IrCo5Ni (Cmmm)
functional: r²SCAN
remark: doubtful
mean atomic volume: 11.4 A^3/atom

C6H4S4 (P21/c), at 3 GPa
functional: rVV10
mean atomic volume: 11.9 A^3/atom
measured: C6H4S4 (P21/c) at ambient pressure: volume 13.96 Å³/atom (150 K, diffraction)